According to DFT (PBE), TiW (space group Cmmm) (+3.6% shear strain between [010] and [100]) has a lowest zone-centre optic mode frequency (negative when imaginary) of 144.5 cm^-1.
According to GFN1-xTB (tight binding), w-BN (space group P63mc) (+1% biaxial strain in the (10-10) plane) has a lowest zone-centre optic mode frequency (negative when imaginary) of 454.1 cm^-1.
At the DFT (PBEsol) level, InBAl<sub>2</sub>N<sub>4</sub> (space group P-42m) shows a lowest zone-centre optic mode frequency (negative when imaginary) of 206.2 cm^-1, an average high-frequency dielectric constant of 5.924 and an orientationally averaged refractive index in the long-wavelength limit of 2.434.
At the SevenNet-l3i5 (machine-learned potential) level, RuNi<sub>5</sub>Cu (space group P-6m2) shows a lowest zone-centre optic mode frequency (negative when imaginary) of 25.14 cm^-1.
According to DFT (PBEsol), mercury(II) telluride (HgTe) (space group P3<sub>2</sub>21) (at 1 GPa) has a lowest zone-centre optic mode frequency (negative when imaginary) of 24.38 cm^-1.
According to DFT (PBEsol), YbSi (space group Cmcm) has a lowest zone-centre optic mode frequency (negative when imaginary) of 83.69 cm^-1.
According to DFT (r2SCAN), wurtzite gallium mononitride (-1% biaxial strain in the (0001) plane) has a lowest zone-centre optic mode frequency (negative when imaginary) of 141.1 cm^-1, an average high-frequency dielectric constant of 5.371 and an orientationally averaged refractive index in the long-wavelength limit of 2.317. As measured, unstrained GaN (P63mc) has an electronic permittivity of 5.3. As measured, unstrained GaN (wurtzite, P63mc) has a refractive index of 2.4 (at 555 nm, 300 K).
At the DFT (PBEsol) level, fluorite calcium difluoride shows a lowest zone-centre optic mode frequency (negative when imaginary) of 254.0 cm^-1 and an average high-frequency dielectric constant of 2.313. Measurements on it find an electronic permittivity of 2.05 (fluorite, 300 K, FT-IR reflectivity and transmittance with Lorentz fit).
At the PET-OMat-S (machine-learned potential) level, Hf<sub>2</sub>N<sub>2</sub>S (space group P6<sub>3</sub>/mmc) shows a lowest zone-centre optic mode frequency (negative when imaginary) of 52.45 cm^-1.
According to GFN1-xTB (tight binding), SnSi<sub>5</sub> (space group P3m1) (+1% biaxial strain in the (0001) plane, other dimensions held) has a lowest zone-centre optic mode frequency (negative when imaginary) of 53.46 cm^-1.
At the DFT (PBE) level, AlBN<sub>2</sub> (space group P3m1) (-1.5% biaxial strain in the (0001) plane) shows a lowest zone-centre optic mode frequency (negative when imaginary) of 155.9 cm^-1 and an average high-frequency dielectric constant of 4.820.
According to PET-OMat-S (machine-learned potential), FeMnPtNi (space group Pmmm) (remark: not the ground state) has a lowest zone-centre optic mode frequency (negative when imaginary) of 129.9 cm^-1.
According to DFT (PBEsol), ZrGe2SiO8 (space group Cmmm) (-0.8% biaxial strain in the (001) plane) has a lowest zone-centre optic mode frequency (negative when imaginary) of -94.36 cm^-1, an average high-frequency dielectric constant of 4.528 and an orientationally averaged refractive index in the long-wavelength limit of 2.128.
At the PET-MAD-S 1.6 (machine-learned potential) level, WCS (space group C2/m) shows a lowest zone-centre optic mode frequency (negative when imaginary) of 80.07 cm^-1.
According to DFT (PBEsol), hexagonal yttrium sesquioxide (space group P-3m1) (+1% biaxial strain in the (11-20) plane) has a lowest zone-centre optic mode frequency (negative when imaginary) of 137.0 cm^-1 and an average high-frequency dielectric constant of 4.493. Experiment gives unstrained Y2O3 (Ia-3) an electronic permittivity of 3.7 (square of refractive index).
At the vdW-DF-cx level, MgZn2O3 (space group P3m1) (-0.75% biaxial strain in the (0001) plane) shows a lowest zone-centre optic mode frequency (negative when imaginary) of 86.23 cm^-1.
At the SevenNet-l3i5 (machine-learned potential) level, CdSnSi<sub>2</sub>O<sub>6</sub> (space group C2/c) shows a lowest zone-centre optic mode frequency (negative when imaginary) of 58.33 cm^-1.
At the PET-MAD-S 1.6 (machine-learned potential) level, Hf<sub>3</sub>WSi<sub>2</sub> (space group C2) shows a lowest zone-centre optic mode frequency (negative when imaginary) of 84.35 cm^-1.
According to DFT (PBE), ordered MgSn<sub>0.5</sub>Ge<sub>0.5</sub>O<sub>3</sub> (space group R3) has a lowest zone-centre optic mode frequency (negative when imaginary) of 197.0 cm^-1, an average high-frequency dielectric constant of 3.966, an orientationally averaged refractive index in the long-wavelength limit of 1.991 and an optical anisotropy Δn (n<sub>e</sub> − n<sub>o</sub>) of 0.033.
At the SevenNet-l3i5+D3(BJ) (machine-learned potential) level, titanium orthosilicate (TiSiO<sub>4</sub>) (space group F-43m) shows a lowest zone-centre optic mode frequency (negative when imaginary) of -37.63 cm^-1.
According to DFT (PBE), CaCdSn<sub>2</sub> (space group P4/mmm) (-1.2% biaxial strain in the (001) plane) has a lowest zone-centre optic mode frequency (negative when imaginary) of 56.66 cm^-1.
At the DFT (PBE) level, Mn<sub>7</sub>FeNi<sub>8</sub> (space group Fmmm) shows a lowest zone-centre optic mode frequency (negative when imaginary) of 49.98 cm^-1.
According to DFT (PBEsol), ordered In<sub>0.5</sub>Al<sub>1.5</sub>O<sub>3</sub> (space group R3) has a lowest zone-centre optic mode frequency (negative when imaginary) of 175.9 cm^-1.
At the GFN1-xTB (tight binding) level, γ-CuBr (space group F-43m) (+1.6% uniaxial strain along [110]) shows a lowest zone-centre optic mode frequency (negative when imaginary) of 165.4 cm^-1.